First-principles data

When ClNZr (R-3m) at ambient pressure is measured, the volume is 17.29 Å³/atom (diffraction). SevenNet-0+D3(BJ) (machine-learned potential) predicts that beta-ClNZr (at 4.5 GPa) has a volume of 16 Å³/atom.
PBE predicts that Al2LaO6Sc [P-3m1, no. 164] (-0.5% biaxial strain in the (10-10) plane) has a volume of 12 Å³/atom.
r²SCAN+rVV10 predicts that O5SbTa [I4mm, no. 107] (at 8 GPa) has an electron effective mass of 1.14 m_e.
GFN1-xTB (tight binding) predicts that CoNi2Si6 [Immm, no. 71] (-1% uniaxial strain along [100]) has a volume of 14 Å³/atom.
LDA gives Na3PS4 [I-43m, no. 217] a shear modulus (Hill average) of 14.87 GPa, a Young's modulus (Hill average) of 38.72 GPa, an elastic constant C11 of 61.00 GPa, an elastic constant C12 of 18.34 GPa and an elastic constant C44 of 11.64 GPa.
HSE06@PBE gives Hf2LaNaO6 [Amm2, no. 38] (at 2 GPa) a calculated band gap of 5.6 eV.
PBEsol gives O6Si2Ti [C2, no. 5] (remark: without LO-TO splitting) a highest zone-center phonon of 1093 cm-1.
revPBE+D3(BJ) predicts that O2Si [C2, no. 5] has a hole mass (harmonic mean over directions) of 4.561 m_e.
PBE gives PbSi [I-4m2, no. 119] a volume of 25 Å³/atom.
PBE predicts that Al2CaO6Zr [P4/mmm, no. 123] has an electron effective mass of 0.62 m_e.
PBEsol predicts that a 2D sheet of Se2Sn (on the lattice of SnS2) has an ionization potential of 5.5 eV.
HSE06@PBE gives orthorhombic Ag2O4S (-3% biaxial strain in the (100) plane) a calculated smallest direct gap of 3.328 eV.
PBEsol predicts that N4NbTi3 [Cmmm, no. 65] has an elastic Debye temperature of 843.7 K.
PBE gives C2Sc [P6/mmm, no. 191] (on the lattice of ScB2) a calculated band gap of 0.0 eV.
PBEsol predicts that Cr2Mn4VW [R-3m, no. 166] (+2.25% biaxial strain in the (0001) plane) has a lattice constant a of 4.111 Å, a lattice constant c of 19.34 Å, a density of 9.829 g/cm³, a mean distance to the nearest neighbour of 2.369 Å, a shortest distance from V to its first shell of neighbours of 2.385 Å and a longest distance from V to its first shell of neighbours of 2.493 Å.
rSCAN gives CoIr3Ni2Si3 [P3m1, no. 156] a magnetic moment of 0.3 μB/atom.
PET-OMat-S (machine-learned potential) predicts that Fe3Mn5Pt8 [Amm2, no. 38] (remark: not the ground state) has a shear modulus (Hill average) of 78.77 GPa and a Young's modulus (Hill average) of 204.5 GPa.
LDA predicts that AsBrMnZn [P3m1, no. 156] (at 4 GPa) has a density of states within about 0.2 eV of the Fermi level of 0.417 states/eV per atom, a mean Fermi velocity of 3.897 10⁵ m/s, a spin polarisation near the Fermi level of -32.51 % and a largest spin moment on one atom of 4.228 μB.
MACE-MPA-0 (machine-learned potential) predicts that Na2NbO6Sb [P4/mmm, no. 123] has a lowest optical phonon at the zone centre (negative if imaginary) of -108.8 cm⁻¹.
In the lab, HfSiO4 (hafnon, zircon type, I41/amd) shows a density of 7 g/cm³. PBEsol predicts that HfSiO4 [P-4m2] has a density of 7.596 g/cm³, a mean distance to the nearest neighbour of 1.879 Å, a lattice constant a of 3.315 Å, a lattice constant c of 5.384 Å and a mean distance from the Si site to its 4 nearest neighbours of 1.820 Å.
r2SCAN predicts that GaInNSb [R3m, no. 160] (remark: doubtful) has a mean Fermi velocity of 5.297 10⁵ m/s.
r²SCAN+rVV10 gives Mg3O5Zn2 [R-3m, no. 166] (at 4 GPa) a hole mass (harmonic mean over directions) of 1.216 m_e.
PBEsol predicts that LaRh3 [R-3m, no. 166] (at 9 GPa) has a density of states within about 0.4 eV of the Fermi level of 0.899 states/eV per atom.
PBEsol predicts that BiGe2S5Sb [Cm, no. 8] has a volume of 23 Å³/atom.
PBEsol gives NbW2Mo3 [C2/m] (+1.6% biaxial strain in the (010) plane, other dimensions held) a density of states within about 0.2 eV of the Fermi level of 0.471 states/eV per atom, an energy relative to the unstrained cell of 14.62 meV/atom and a mean in-plane stress, positive in tension of 9.373 GPa.
PBE predicts that MgSn2O3 [P4/nmm] has a calculated band gap of 1.1 eV.
PBE+D3(BJ) gives TaMoS3Te [P3m1] a lattice constant a of 3.313 Å, a lattice constant c of 12.33 Å, a density of 7.097 g/cm³ and a mean distance to the nearest neighbour of 2.488 Å.
PBE predicts that C6NbTa5 [Pmmm, no. 47] has a volume of 11 Å³/atom.
Measurements on AlP (F-43m) find a zone-centre TO phonon of 13.2 THz. r²SCAN+D3(BJ) gives zinc blende AlP (remark: without LO-TO splitting) a highest zone-center phonon of 445 cm-1.
PBEsol predicts that CoPtRu2Si8 [R-3m, no. 166] has a formation energy of -0.4 eV/atom.
Experiment gives HfSe2 (P-3m1) a band gap of 1.1 eV. HSE03 predicts that 1T-HfSe2 [P-3m1, no. 164] has a calculated band gap of 0.9 eV.
PBEsol predicts that Co3GeIrSi3 [R3, no. 146] (at 6 GPa) has a calculated band gap of 0.0 eV.